Simulation summary

formula  space group  system  theory  remark  result  experiment
Y2Co4Si3P  P4mm  spins ferromagnetic  SOGGA  -  D(E) averaged from about 0.2 eV below to about 0.2 eV above EF 0.621 states/eV per atom; degree of spin polarisation around EF 15.10 %; max. atomic spin moment ms 0.295 Bohr magnetons  -
ZnCrSi4O10  P4/ncc  -  DFT (PBEsol)  -  magnetization M 0.25 μB per atom  -
RbVN2  Fd-3m  -  DFT (PBEsol)  -  lowest zone-center optical phonon frequency (negative if imaginary) -104.1 cm-1; Δn (ne − no) 0.000  -
Zr3Pd  Pm-3n  -  r2SCAN meta-GGA  -  formation energy per atom -0.31 eV atom⁻¹  -
CaNiCoC2  I-4m2  -  PET-OMat-S (machine-learned potential)  -  c44 24.40 GPa; Poisson's ratio νH in the Hill approximation 0.295; isotropic aggregate VP 6.063 km s⁻¹; transverse wave speed cT in a polycrystalline solid 3.271 km s⁻¹; Debye characteristic temperature from elastic data 479.6 K  -
Hf4VS8Te2  P3m1  -  rVV10  -  bulk modulus K 36 GPa  -
Pd5Hg  C2/m  -  DFT (PBEsol)  -  mean atomic volume 15.3 Å³ per atom  -
MgIn2ZrN4  Pmm2  -  DFT (PBEsol)  -  formation energy per atom -0.59 eV atom⁻¹  -
AgCuPS4  I-4  -0.75% biaxial strain in the (001) plane  r2SCAN meta-GGA  -  lattice strain Δd/d0 of the (001) planes 1.133 %  -
boron nitride  P-6m2  ε_[1-100] = +3%, uniaxial  rev-vdW-DF2  -  mean atomic volume 9.0 Å³ per atom  unstrained BN (F-43m): volume 5.91 Å³/atom (diffraction)
Sb4N6Se  Pnnm  -  SevenNet-l3i5 (machine-learned potential)  doubtful: it relaxed to a cell whose proportions differ from the given one's by over 8%  mean atomic volume 22.6 Å³ per atom  -
ordered Mo0.75W0.25Se2  P-6m2  -  DFT-LDA  doubtful: it includes the strain energy of another functional's geometry  formation energy per atom -0.69 eV atom⁻¹  -